Calculated properties

Calculations on FeSi-type RuSi with HSE06 yield a computed largest spacing between adjacent energy levels near the Fermi level of 0.766 eV and a computed highest occupied to lowest unoccupied eigenvalue gap of 0.766 eV. As measured, RuSi (P213) has a band gap of 0.31 eV (activated resistivity). Calculations on Fe<sub>2</sub>CoNi<sub>3</sub> (P-3m1) with r2SCAN (remark: doubtful: it includes the strain energy of another functional's geometry) yield a formation enthalpy of 0.01 eV atom⁻¹. Calculations on the (001) MgPd<sub>2</sub>As surface (Pnma) (slab thickness = 8.4 Å) with HSEsol yield an electronic density of states near the Fermi level (within about 0.2 eV) of 0.367 states/eV per atom. With DSH, we obtain for Ga<sub>2</sub>BN<sub>2</sub>As (Imm2) a computed VBM–CBM gap of 1.63 eV. Calculations on MgPdAg<sub>4</sub>Au<sub>2</sub> (Fmmm) with PET-OMat-S (machine-learned potential) yield an E<sub>mix</sub> (ref. MgPdAu<sub>6</sub> and MgPdAg<sub>6</sub>, both I4/mmm) of -3.698 meV atom⁻¹. With HSE06, we obtain for the (100) Hg<sub>3</sub>STe<sub>2</sub> surface (Imm2) (slab thickness = 8.9 Å) (remark: doubtful: it includes the strain energy of another functional's geometry) a γ<sub>surf</sub> of 0.11 J/m2. Calculations on Sn substituting for In (next to 1 N) in In4NPAs2 (Pmm2) (1 in 16) with PBEsol yield a computed highest occupied to lowest unoccupied eigenvalue gap of 0.000 eV. With HSE06, we obtain for Cl substituting for B in Mg2Rh5GaB2 (P4/mbm) (1 in 8) a substitutional energy of 4.43 eV.